Calculated properties

1. beta-cristobalite O2Si in No. 122, at p = 4 GPa: PBEsol bulk modulus K 36 GPa [measured: O2Si (amorphous, fused silica) at ambient pressure: bulk modulus 37 GPa (298 K, adiabatic)]
2. ordered Mg0.5Zn0.5Se in No. 156: SevenNet-l3i5 (machine-learned potential) bulk modulus K 48 GPa
3. Al2As2InSb in No. 119: PBEsol bulk modulus K 60 GPa
4. CNNbRu in No. 160: r2SCAN bulk modulus K 264 GPa
5. omeiite (OsAs2) in Pnnm: PET-OMAD-S (machine-learned potential) bulk modulus K 161 GPa
6. AgAl2Co in No. 225: PBEsol bulk modulus K 148 GPa
7. zinc-blende AlAs in No. 216, -0.5% uniaxial deformation along [111]: PBEsol bulk modulus K 73 GPa [measured: unstrained AlAs (F-43m): bulk modulus 75.3 GPa]
8. chalcopyrite ZnSnP2 in I-42d: PBE bulk modulus K 66 GPa [measured: bulk modulus 69.4 GPa (chalcopyrite, 298 K)]
9. ordered Ga0.25Al0.75As in No. 115: PET-OMAD-S (machine-learned potential) bulk modulus K 66 GPa
10. ordered BeSe0.25S0.75 in No. 215: PBEsol bulk modulus K 92 GPa
11. C2K2Pt in No. 164: PBEsol bulk modulus K 43 GPa
12. AlB2-type B2Ti: PBEsol bulk modulus K 266 GPa [measured: bulk modulus 246 GPa (ceramic, average over several tests, plate impact tests)]
13. xenotime YPO4 in I41/amd: PBEsol bulk modulus K 147 GPa [measured: bulk modulus 149 GPa (zircon, 300 K, synchrotron powder XRD)]
14. rock-salt SnTe in Fm-3m: PBE bulk modulus K 42 GPa [measured: bulk modulus 43.3 GPa (cubic, single crystal, 250 K, from single-crystal elastic constants)]
15. body-centered cubic Ta: PBEsol bulk modulus K 209 GPa [measured: bulk modulus 196 GPa (298 K)]
16. ordered Si0.5Ge0.5 in No. 51: PBEsol bulk modulus K 81 GPa
17. C2NbV in No. 187: PET-OMat-S (machine-learned potential) bulk modulus K 223 GPa
18. Al2TaTi in No. 139: PBEsol bulk modulus K 144 GPa
19. marcasite-type OsP2: LDA bulk modulus K 235 GPa
20. Al2AsInP2 in No. 119: PET-OMAD-S (machine-learned potential) bulk modulus K 71 GPa
21. B20 PtAl in P213, at 7.5 GPa: PET-OMAD-S (machine-learned potential) bulk modulus K 221 GPa
22. Be2HgS3 in No. 156: PBEsol bulk modulus K 78 GPa
23. BNi in No. 62: PET-OMAD-S (machine-learned potential) bulk modulus K 271 GPa
24. CaCl2 in Fm-3m: PBE+D3(BJ) bulk modulus K 43 GPa